Simulation summary

orthorhombic ytterbium(II) hydride, +2% uniaxial strain along [100]
functional: MACE-MPA-0 (machine-learned potential)
mean atomic volume: 11 Å³ per atom
observed: unstrained YbH2 (Pnma): volume 11.78 Å³/atom (diffraction)

DyCr6In2Sn4 (Cmmm)
functional: DFT-PBE
mean atomic volume: 19 Å³ per atom

linnaeite (cobalt(II,III) sulfide)
functional: PET-MAD-S 1.6 (machine-learned potential)
mean atomic volume: 14 Å³ per atom
observed: volume 14.84 Å³/atom (diffraction)

Ru4HfTiSi4 (P4/mmm)
functional: DFT-PBEsol
mean atomic volume: 15 Å³ per atom

hexagonal Na3Bi (P63/mmc)
functional: DFT-PBE
mean atomic volume: 32 Å³ per atom

CaSrO4 (I422), +3% uniaxial strain along [001]
functional: DFT-PBEsol
mean atomic volume: 13 Å³ per atom

Na2CdSn (P6_3/mmc)
functional: DFT-r2SCAN
mean atomic volume: 27 Å³ per atom
observed: volume 27.25 Å³/atom (diffraction)

SiWO5 (Pmma)
functional: DFT-PBEsol
mean atomic volume: 11 Å³ per atom

Hf2ZrSiO8 (Pmm2)
functional: MACE-MPA-0 (machine-learned potential)
mean atomic volume: 11 Å³ per atom

Sn2SiGeO8 (Immm), +1% biaxial strain in the (001) plane
functional: DFT-PBE
mean atomic volume: 11 Å³ per atom

rock salt titanium(II) oxide
functional: DFT-PBE
mean atomic volume: 10 Å³ per atom
observed: volume 9.89 Å³/atom (diffraction)

lutetium nickel borocarbide (I4/mmm)
functional: MACE-MPA-0 (machine-learned potential)
mean atomic volume: 11 Å³ per atom

germanium monoselenide (Ibam)
functional: DFT (LDA)
mean atomic volume: 22 Å³ per atom
observed: GeSe (Pnma): volume 22.57 Å³/atom (diffraction)

In3Ga2AlN6 (Cm)
functional: GFN1-xTB (tight binding)
mean atomic volume: 15 Å³ per atom

niobium(II) sulfide (F-43m)
functional: WC
mean atomic volume: 20 Å³ per atom
observed: NbS (P-6m2): volume 15.55 Å³/atom (diffraction)

Ga2TeSe (R3m), +2.25% uniaxial strain along [1-100]
functional: PBE+D3(BJ)
mean atomic volume: 28 Å³ per atom